DFT results

Ta2AlC MAX phase was studied in DFT (r2SCAN) (remark: −1.51 eV on another face), where its E_ads of OH (r2SCAN) equals -2.073 eV.

triclinic SbTeS2 (space group #1) was studied in hybrid DFT (HSE06), where its calculated Eg (direct) equals 1.44 eV and its calculated Eg^SOC equals 1.04 eV.

cubic La31Sb (space group #221) was studied in DFT (r2SCAN), where its E_form equals -0.1 eV atom⁻¹.

Within DFT (r2SCAN), cubic CaZrO3 is found to have an electronic contribution to the dielectric constant from r2SCAN of 4.23.

Ge3Sb2O9 (space group P63/m) was studied in r2SCAN+rVV10, where its mean atomic volume equals 15 Å³ per atom. Measurements on Ge3Sb2O9 (P63/m) find a volume of 14.83 Å³/atom (diffraction).

Within DFT (r2SCAN), a monoclinic Fe7Al3(510) slab (space group #12) is found to have a surface energy of 2.1 J/m².

Within r2SCAN+rVV10, trigonal InGeSe3 (space group #162) is found to have an elongation of the Wulff polyhedron of 1, a flatness of the Wulff polyhedron of 3.3, a fractional area of the dominant set of symmetry-equivalent faces on the Wulff polyhedron of 56 %, a weighted surface energy of the Wulff shape of 0.28 J/m², a ΔEf (5 nm particle) of -0.442 eV atom⁻¹ and a degree of sphericity of the equilibrium crystal habit of 0.75.

Within DFT (r2SCAN), triclinic LaY35Mo6O72 (space group #1) is found to have a D_calc of 5.35 g/cm3, an energy above the lowest-energy combination of other phases of 4 meV atom⁻¹ and an E_coh of 6.94 eV atom⁻¹.